First-principles data

FeSi2V2 (P4/mbm); PBEsol; magnetization M 0.26 Bohr magnetons per atom
CoFeNiPt (Pmmm), +1% biaxial strain parallel to (001); PBEsol; magnetization M 1.40 Bohr magnetons per atom [experiment: unstrained Fe0.25Co0.25Ni0.25Pt0.25 (alloy, Fm-3m): saturation moment per atom 1.456 μB (50 K, isothermal magnetization curve)]
CrNi3Te4 (R3m), 120° spiral spin structure; HSE06; magnetization M 0.00 Bohr magnetons per atom
CrMn2I6 (C2/m), +1% biaxial strain in the (001) plane; vdW-DF; magnetization M 1.56 Bohr magnetons per atom
AlCo7 (Fm-3m); PBEsol; magnetization M 1.21 Bohr magnetons per atom
Co4LaSi (Cmmm); PBEsol+SOC; magnetization M 0.48 Bohr magnetons per atom
Ba4NiNbO8 (Cmmm); HSE06; magnetization M 0.07 Bohr magnetons per atom
Fe4Ni5 (I4/m), pressure: 10 GPa; r2SCAN; magnetization M 1.60 Bohr magnetons per atom
UIn3 (Pm-3m); AM05+SOC (remark: not the ground state); magnetization M 0.58 Bohr magnetons per atom
CaMnF6 (C2/m); r2SCAN+SOC; magnetization M 0.37 Bohr magnetons per atom
Fe3GaSn2 (P6/mmm); WC (remark: not the ground state); magnetization M 0.85 Bohr magnetons per atom
L12 Fe3Ge, -2% uniaxial strain parallel to [001]; PBEsol; magnetization M 1.56 Bohr magnetons per atom [experiment: unstrained Fe3Ge (cubic L1_2 (ε1), Pm-3m): saturation moment per atom 1.65 μB (0 K)]
Pd6TiY2 (P6/mmm), at the lattice parameters of Y2TiCu6; LDA; magnetization M 0.05 Bohr magnetons per atom
CaPuO4 (R-3m); MVS; magnetization M 0.33 Bohr magnetons per atom
KUO3 (Pm-3m); r2SCAN; magnetization M 0.20 Bohr magnetons per atom
CsO8S2V (C2/m); PBEsol; magnetization M 0.17 Bohr magnetons per atom
FeGeO2 (Cm); rev-vdW-DF2; magnetization M 0.00 Bohr magnetons per atom
BaNiP2V (I-4m2), -2% biaxial strain parallel to (001); PBEsol; magnetization M 0.19 Bohr magnetons per atom
Ti4CoAg (P4/mmm); r2SCAN; magnetization M 0.08 Bohr magnetons per atom
CrPdAu6 (C2/m); r2SCAN; magnetization M 0.54 Bohr magnetons per atom
Fe4PdPt (F-43m), +2% [001] uniaxial strain, lateral dimensions fixed; BEEF-vdW; magnetization M 1.73 Bohr magnetons per atom
RuCo3GeSi3 (R3), -3% biaxial strain in the (0001) plane; r2SCAN; magnetization M 0.14 Bohr magnetons per atom
Sr2CoN2O8 (C2/m); r2SCAN; magnetization M 0.23 Bohr magnetons per atom
AgNi2S4V (P-42m); v2-sregTM; magnetization M 0.24 Bohr magnetons per atom
CoGeMn (P6_3/mmc); HSE06; magnetization M 1.49 Bohr magnetons per atom [experiment: net moment 0.927 μB/atom]
Co6FePt (Cmmm); HSE03; magnetization M 1.99 Bohr magnetons per atom
AlGaNp (P6/mmm); PBEsol+SOC; magnetization M 0.99 Bohr magnetons per atom
LiLa2FeO6 (R-3), -1% biaxial strain in the (11-20) plane; r2SCAN+rVV10 (remark: not the ground state); magnetization M 0.30 Bohr magnetons per atom
Fe2LaO (Imma); SOGGA11; magnetization M 0.13 Bohr magnetons per atom
CoNa2S2 (Ibam); r2SCAN; magnetization M 0.60 Bohr magnetons per atom
Co3W (P4/mmm); PBEsol; magnetization M 0.88 Bohr magnetons per atom
Ce2Ir3PdSi4 (P-4m2); LDA+U+SOC; magnetization M 0.01 Bohr magnetons per atom